Computed values

[DFT (r2SCAN)] CdAg2GeTe4 (I-42m): bulk elastic modulus = 43 GPa
[DFT (r2SCAN)] WSc2O6 (P2/c), gap: HSE06, wavelength: 589, thickness: 500: calculated E_P at the smallest direct gap = 0.69 eV
[DFT (r2SCAN)] Ta5HfC5 (C2/m): calculated density = 14.22 g/cm³, signed distance to the hull of all other phases (positive above) = 32 meV atom⁻¹, E_coh = 8.42 eV atom⁻¹, DOS at E_F = 0.28 per eV per atom
[Boltzmann equation in PET-MAD, on a structure that the potential relaxed and DFT didn't] LaSb3O6 (P4332), temperature: 300: MLIP-BTE fraction of phonon thermal conductivity arising from intermode tunneling at 300 K = 31.24 %, four-phonon scattering fraction for heat-carrying phonons at 300 K (BTE, MLIP) = 7.1 %, MLIP-BTE mean free path Λ_50 at 50% thermal conductivity accumulation at 300 K = 32.6 nm, phonon thermal conductivity along a at 300 K from the BTE with MLIP force constants = 1.04 W/(m·K), MLIP-based phonon thermal conductivity in the b direction at 300 K from Boltzmann transport theory = 1.04 W/(m·K), c-axis κ_lat at 300 K from Boltzmann transport with a machine-learned force field = 1.04 W/(m·K)
[r2SCAN+rVV10] CdAs4 (P21/c): calculated E_gap = 0.0 eV
[r2SCAN+rVV10] TiTeSe2O8 (C2/c): bulk elastic modulus = 30 GPa
[r2SCAN+rVV10, from the Fermi surface] In2HgMg (P4/mmm): mean intraband plasma frequency = 9.53 eV
[Boltzmann equation in r2SCAN] MoSi2 (Pnma): off-diagonal fraction κ_OD/κ_L at 300 K (BTE, r2SCAN) = 0.64 %, mean phonon Γ/ω at 300 K (r2SCAN BTE) = 0.21 %
[r2SCAN+rVV10] Ba4Bi2Cd2O10(O2) (Amm2): magnetic moment per atom = 0.0 μB/atom
[r2SCAN+U] CaCo5O10 (C2/c): magnetic moment per atom = 0.0 μB/atom
[DFT (r2SCAN)] BiSnCs (Pnma), temperature: 300: maximum directional lattice thermal conductivity at 300 K from the Boltzmann transport equation with r2SCAN = 0.16 W/(m·K), isotropic average of the lattice thermal conductivity tensor at 300 K without isotopic disorder (phonon Boltzmann equation, r2SCAN meta-GGA) = 0.14 W/(m·K), four-phonon scattering rate of heat-carrying phonons normalized to their total rate at 300 K (Boltzmann equation, r2SCAN functional) = 16.0 %, mean free path above which phonons carry half of the heat at 300 K (Boltzmann transport, r²SCAN) = 11.2 nm, a-axis lattice thermal conductivity at 300 K (r2SCAN, phonon BTE) = 0.12 W/(m·K), lattice thermal cond. κ_latt ∥ b (T = 300 K, r2SCAN, Boltzmann eq.) = 0.16 W/(m·K)
[r2SCAN, with independent particles] W3Ti (Fm-3m): thin-film extinction coefficient (k) at λ = 365 nm = 2.76, film refractive index at 365 nm = 3.21
[hybrid DFT (HSE06)] MgMnB4 (Pbam) (remark: the magnetic order is undecided): highest magnetic moment on any atom = 1.99 μB, saturation magnetisation μ_0M_s = 0.00 T
[DFT (r2SCAN)] Pb3Lu (Pm-3m): E_f = -0.2 eV atom⁻¹
[DFT (r2SCAN)] CuLiSb (P3m1), NSP calculation: calculated E_gap = 0.0 eV
[r2SCAN+rVV10] Cu5Rb3Se5(001) surface (P4/nmm): E_surf = 0.1 J m-2
[DFT (r2SCAN)] WSi2As4 (P-6m2): atomic volume = 23 Å³ per atom
[r2SCAN, of the electrons alone, at long wavelengths] HfP2O6 (Pa-3): birefringence = 0.000, refractive index (RI) = 1.723
[HSEsol] KUS3 (Pnma): highest magnetic moment on any atom = 1.15 μB, saturation magnetisation μ_0M_s = 0.00 T, ferromagnetic stabilization energy relative to the lowest competing magnetic order = -14 meV per magnetic atom
[r2SCAN+U] SrPb3Cu8O8 (P-1): atomic volume = 15 Å³ per atom
[DFT (r2SCAN)] Pb5Te (Imm2): atomic volume = 32 Å³ per atom
[DFT (r2SCAN)] ThAsH (P-6m2): atomic volume = 19 Å³ per atom
[an independent-particle absorption spectrum (r2SCAN, shifted to G0W0's gap)] BSb (F-43m) (remark: by direct transitions alone, 2.15 eV above the indirect gap): photon energy at α = 1 × 10⁴ cm⁻¹ = 3.45 eV
[r2SCAN+U] Ni4ZnO5 (R-3m): atomic volume = 10 Å³ per atom
[r2SCAN+rVV10] CaGd2ThAs4 (R-3m): calculated density = 6.99 g/cm³, E_coh = 5.30 eV atom⁻¹
[DFT (r2SCAN)] baddeleyite TiO2: optical dielectric constant calculated with r2SCAN = 6.89 [observed: TiO2 (rutile, P42/mnm): electronic permittivity = 7.37 (weighted mean over directions)]
[DFT (LDA)] ZrHfN2 (R-3m), compare: structure: LDA equilibrium volume = 11.37 Å³ per atom, LDA formation energy = -2.132 eV atom⁻¹
[r2SCAN+rVV10] BeSrI4 (Pnma), temperature: 300: lattice thermal conductivity along the c axis at 300 K (BTE, r2SCAN) = 0.28 W/(m·K)
[hybrid DFT (HSE06)] MgSiAs2 (Pna21): calculated E_gap = 2.1 eV [observed: MgSiAs2 (I-42d): optical gap = 1.83 eV (at an unstated temperature)]
[hybrid DFT (HSE06)] PtMgSrO4 (Pnma): calculated lowest direct bandgap = 3.36 eV
[hybrid DFT (HSE06)] Aurivillius-phase Ti4Bi4CaO15 (Cmc21) (remark: without LO-TO splitting): highest Γ-point phonon frequency = 868 cm^-1
[Boltzmann equation in the hybrid HSE06] LiNaKAs (P-3m1): fractional contribution of the wave-like channel to κ_ph at T = 300 K (BTE, HSE06 force constants) = 9.34 %, highest-to-lowest directional ratio of lattice thermal conductivity κ_l at 300 K obtained by solving the BTE with HSE06 = 1.42, lowest directional lattice thermal conductivity at 300 K from the Boltzmann transport equation with HSE06 = 1.30 W/(m·K), phonon ⟨Γ/ω⟩ at 300 K (HSE06, BTE) = 3.03 %, directionally averaged HSE06 κ_L at 300 K = 1.67 W/(m·K)